Nb5V2C3N4 (Imm2) (+2.4% (001) biaxial strain) was studied in PBEsol, where its cell volume per atom equals 10.5 Å^3/atom.

Within r²SCAN+rVV10, TiSnSe4 (P3m1) is found to have a bulk modulus of 35 GPa.

BaSrZr2O6 (Imm2) (external pressure of 16 GPa) was studied in PBEsol, where its electron band mass equals 0.64 mₑ.

Within LDA, YSc2InN4 (I-4m2) (+2% (001) biaxial strain) is found to have a strain energy of 11.05 meV/atom and a mean in-plane stress (negative in compression) of 6.992 GPa.

Pt7Cu (Fm-3m) was studied in PBE (remark: doubtful: it includes the strain energy of another functional's geometry), where its E_form equals -0.05 eV/atom.

Within PBEsol, Pd4Ni3 (R-3m) (+3% (0001) biaxial strain) is found to have an average DOS within approximately ±0.2 eV of the Fermi level of 1.606 states/eV per atom, a spin polarization ratio near the Fermi energy of -70.12 %, a max. atomic spin moment m_s of 0.936 Bohr magnetons, a strain energy of 24.28 meV/atom and a mean in-plane stress (negative in compression) of 9.337 GPa.

InFeCrO4 (R3m) was studied in PET-OMat-S (machine-learned potential), where its cell volume per atom equals 12.6 Å^3/atom.

W2MoO9 (Cmmm) was studied in PBEsol (remark: doubtful: the gap is so narrow that the bands may be inverted), where its harmonic mean of the directional hole effective masses equals 1.847 mₑ.

Within vdW-DF2, VAsO5 (P-1) (+3% (001) biaxial strain) is found to have an electron band mass of 3.08 mₑ.

Within r2SCAN, Nb3Co3SnGeSi2 (Pm) (+1% [100] uniaxial strain) is found to have a cell volume per atom of 15.5 Å^3/atom.

Within HSE06@PBE, Al3PAs2 (I-4m2) is found to have a computed bandgap energy of 2.15 eV.

Within PET-OMAD-S (machine-learned potential), In4GaAlSb6 (P3m1) is found to have a polycrystalline shear modulus in the Voigt-Reuss-Hill approximation of 21.38 GPa, an aggregate Young's modulus Y (VRH) of 55.15 GPa, a C11 of 73.18 GPa, a C12 of 31.62 GPa, a C13 of 24.21 GPa and a C33 of 86.97 GPa.

Within LDA, NbPtSe4 (P2/m) is found to have an average DOS within approximately ±0.2 eV of the Fermi level of 0.617 states/eV per atom.

NaPbV2F9 (C2/c) was studied in r2SCAN, where its max. atomic spin moment m_s equals 1.890 Bohr magnetons.

As measured, unstrained NaVO3 (C2/c) has a band gap of 3.1 eV (powder, 295 K, diffuse reflectance). α-NaVO3 (C2/c) (+1% (001) biaxial strain) was studied in PBE, where its computed bandgap energy equals 3.15 eV.

L1₀-ordered AuAg (+3% [100] uniaxial strain) was studied in PBE, where its ρ equals 14.12 g/cm3 and its average Poisson strain equals -1.174 %.